MgCdZn4Te6 [Cm] by vdW-DF-C09 => mean electron mass 0.09 m_e
Pb3CdS4 [P4/mmm], P4mm order by r²SCAN => volume 25 Å³/atom
Fe4V3NbTa4 [P2/m, No. 10] by OFR2 => energy of formation -0.1 eV/atom
GaCrVC [P3m1, No. 156], P3m1-ordered, unlike-pair fraction 33% by r²SCAN => density of states within about 0.4 eV of the Fermi level 0.719 states/eV per atom, energy relative to the P63mc order 1.136 meV/atom
Sc2Si4O11 [P-1] by HSE06+D3(BJ) => calculated band gap 6.0 eV
Pb3BeS4 [R-3m, No. 166] by BEEF-vdW => density of states within about 0.2 eV of the Fermi level 0.030 states/eV per atom
Mn3NbTi2 [P4/mmm, No. 123], -0.75% [001] uniaxial strain by DFT-LDA => density of states within about 0.2 eV of the Fermi level 0.834 states/eV per atom, energy relative to the unstrained cell 0.864 meV/atom, uniaxial stress, positive in tension -2.630 GPa
WY6O12 [R-3, No. 148], at 4 gigapascals by GGA-PBEsol => volume 13 Å³/atom; vs experiment: WY6O12 (R-3) at ambient pressure: volume = 13.48 Å³/atom (diffraction)
Al3Ga5Se7S [P3m1, No. 156] by mTASK => calculated smallest direct gap 1.890 eV
TaCdNO2 [P4mm, No. 99] by GGA-PBEsol => volume 13 Å³/atom
Ca2CrAs3 [P-1] by GGA-PBEsol => energy of formation -0.7 eV/atom
FeCo3 [Pmmn] by BEEF-vdW => density of states within about 0.4 eV of the Fermi level 1.424 states/eV per atom, spin polarisation near the Fermi level -11.51 %, largest spin moment on one atom 2.452 μB
Bi2Pb7 [P-31m, No. 162], (0001) in-plane biaxial strain of -0.8% by GGA-PBEsol => volume 30 Å³/atom
SnCaSb2O8 [C2/m, No. 12], lattice fixed to that of SrSnSb2O8 by B3PW91 => calculated smallest direct gap 3.350 eV
WNbGe [P4/nmm, No. 129] by PET-OMat-S (machine-learned potential) (remark: without LO-TO splitting) => top optical phonon 243 cm-1
AuMgBa6 [I4/mmm, No. 139] by r2SCAN+rVV10 => density of states within about 0.2 eV of the Fermi level 1.117 states/eV per atom
Ni4Pd3Co [P4/mmm, No. 123] by SevenNet-l3i5 (machine-learned potential) => lowest optical phonon at the zone centre (negative if imaginary) 67.26 cm⁻¹
Sr3RuO6 [R-3] by r²SCAN => net moment 0.2 μB/atom
NbMo4Co [F-43m] by r²SCAN (remark: not the ground state; doubtful; without LO-TO splitting) => top optical phonon 356 cm-1
Cu2AuS2 [I4/mmm, No. 139], lattice fixed to that of AuAg2S2 by r2SCAN+D3(BJ) => density of states within about 0.2 eV of the Fermi level 0.278 states/eV per atom
V2ScSi4 [I4/mmm, No. 139], at 8 gigapascals by r²SCAN => volume 13 Å³/atom
Se2F [C2/m] by r2SCAN+D3(BJ) => energy of formation -0.6 eV/atom
Sn3Cu7 [C2/m, No. 12], ε = +3% along [001], all other strain components zero by GGA-PBEsol (remark: doubtful: the k-mesh, or the interpolation on it, may be too coarse) => energy relative to the unstrained cell 5.337 meV/atom, uniaxial stress, positive in tension 3.509 GPa
InWCa2O6 [Fm-3m, No. 225], at 6 gigapascals by TM (remark: doubtful: the average over energy may be far from the value at the Fermi level itself, and can even change the other way) => density of states within about 0.2 eV of the Fermi level 0.705 states/eV per atom